Compound  Space group  System  Method  Remark  Result  experiment
LaCo2Ge2  I4/mmm  Gd substituting for La, 1 in 5  PBEsol  -  density of states within about 0.4 eV of the Fermi level 0.864 states/eV per atom; spin polarisation near the Fermi level -1.15 %; net spin moment of the cell 7.204 μB; largest spin moment on one atom 6.805 μB  -
Al₂CS(112̄0) slab  P3m1, No. 156  8.6 Å film  PBEsol  -  electron affinity 3.43 eV  -
Mo₅Nb  Cmmm, No. 65  -  PBE  -  volume 16.3 Å³/atom  -
CGe₄Si₅  I4̄m2, No. 119  -  PET-OMAD-S (machine-learned potential)  -  energy of formation 0.18 eV/atom  -
FHNa₂(1 1 0) slab  P4/mmm, No. 123  7.0 Å film  PBEsol  -  surface energy 0.25 J/m2  -
Ga₂Li₃(0001) slab  R3̄m, No. 166  9.2 Å film  PET-OMAD-S (machine-learned potential)  -  surface energy 1.76 J/m2  -
C54 Ge₂Ti(0 0 1) slab  -  10.9 Å film  PBEsol  -  mean distance to the nearest neighbour 2.613 Å; distance between the film's outermost nuclei 8.977 Å; shortest distance between two atoms 2.564 Å  -
Fe2Ni  I4/mmm  (110) surface, 3.5 Å film  PBEsol  -  surface energy 2.69 J/m2  -
AgBaBi  P6₃/mmc, No. 194  point defect K_Ba, 1 in 8  PBEsol  -  substitution energy 1.58 eV  -
FeI₂  P3̄m1, No. 164  freestanding sheet, 2 layers  LDA  -  work function 5.22 eV  -
zinc-blende InSb  F-43m  (110) surface, 6.9 Å film  HSE06  -  electron affinity 4.25 eV  electron affinity = 4.59 eV (single crystal, (110) face, photoelectric threshold minus gap)
CdI₂O₆  P2₁2₁2₁, No. 19  freestanding sheet, 2 layers  PBE+D3(BJ)  -  electron affinity 2.99 eV  -
AlAsGaSb  P3m1, No. 156  -  SevenNet-l3i5 (machine-learned potential)  -  energy of formation -0.27 eV/atom  -
CSi₃  Imm2, No. 44  neutral point defect V_Si (site 2 of 3), 40-atom cell  PBEsol  -  density of states within about 0.4 eV of the Fermi level 0.121 states/eV per atom  -
α-Ga2O3  R-3c  (10-11) surface, 8.3 Å film  PBE  -  ionization energy 7.35 eV  -
hcp Hf(101̄0) slab  P6₃/mmc, No. 194  13.7 Å film  r2SCAN  -  work function 3.91 eV  Hf (P63/mmc): work function = 3.9 eV (commercially pure, 0.2-3% Zr)
ordered Cd₀.₅Zn₀.₅O(112̄0) slab  R3m, No. 160  3.4 Å film  r2SCAN  -  mean distance to the nearest neighbour 1.902 Å; distance between the film's outermost nuclei 1.856 Å; shortest distance between two atoms 1.824 Å  -
Sr2PbO4-type Cd₂O₄Sn  -  -  PBEsol  -  lattice constant a 5.589 Å; lattice constant b 9.953 Å; lattice constant c 3.207 Å; density 7.587 g/cm³; mean distance to the nearest neighbour 2.136 Å; shortest distance between two atoms 2.063 Å  a = 5.546, b = 9.888, c = 3.193 Å (diffraction, on the paper's own axes)
AlCo₂Ni  I4/mmm, No. 139  point defect Cu_Ni, 1 in 8  PBEsol  -  substitution energy 0.55 eV  -
ordered Zr₀.₅Ti₀.₅S₂  P3̄m1, No. 164  point defect Nb_Zr, 1 in 4  rVV10  doubtful  net spin moment of the cell 0.115 μB; largest spin moment on one atom 0.039 μB  -
BaSr3F8  Pm-3m  La substituting for Sr, 1 in 6  PBEsol  -  lattice constant a 5.875 Å; mean distance from the doped site to its 8 nearest neighbours 2.478 Å; change in volume per atom 0.711 %  -
wurtzite FLi  -  point defect S_F, 1 in 18  r2SCAN  -  net spin moment of the cell 1 μB; largest spin moment on one atom 0.521 μB  -
ordered Hg₀.₅Zn₀.₅Se  P3m1, No. 156  -  r2SCAN  -  lattice constant a 4.172 Å; lattice constant c 13.85 Å  -
ordered Mg₀.₇₅Zn₀.₂₅O  Pm3̄m, No. 221  -  PBE  -  volume 9.8 Å³/atom  -
NaAu3  Fm-3m  -  PBE  -  volume 18.8 Å³/atom  -
GeS₂  P4₂/nmc, No. 137  -  PBE+D3(BJ)  doubtful  hole mass (harmonic mean over directions) 1.187 m_e  -
Cu2S  -  (001) film, about 8 Å thick, with Au for the outermost Cu  LDA  -  calculated band gap 0.81 eV  -
CuPt-type In₀.₅Al₀.₅P(112̄0) slab  -  10.0 Å film  r2SCAN  -  electron affinity 4.34 eV  -
Cd₅HgS₃SeTe₂  Pm, No. 6  -  PBE  -  mean distance from Te to its 4 nearest neighbours 2.829 Å; mean distance from Se to its 4 nearest neighbours 2.703 Å  -
Li₂O₅Si₂  Ccc2, No. 37  point defect Cd_Li, 12.5% Cd  PBEsol  -  net spin moment of the cell 0.925 μB; largest spin moment on one atom 0.252 μB  -
Hf₃SSe₂Te₃  -  neutral point defect V_Te (site 2 of 3) in a sheet, 27-atom cell, from the pure elements  MACE-MPA-0 (machine-learned potential)  -  defect formation energy 1.85 eV  -
MgSnO3  R32  -  SevenNet-0 (machine-learned potential)  -  energy of formation -2.11 eV/atom  -